hybrid DFT (HSE06) run on AgAl3Te5 in C2 finished: calculated least direct gap = 2.43 eV
DFT (r2SCAN) run on Rb3RhH4 in I4/mmm, tetragonal finished: density = 4.00 g/cm³, cohesive energy = 2.42 eV/atom
r2SCAN+U run on Cs2KTiF6 in Immm, orthorhombic finished: density = 4.11 g/cm³, energy above competing phases = -47 meV/atom
DFT-PBE run on orthorhombic BaCu2Se2 finished: volume = 22 Å³ per atom [experiment: volume 21.75 Å³/atom (diffraction)]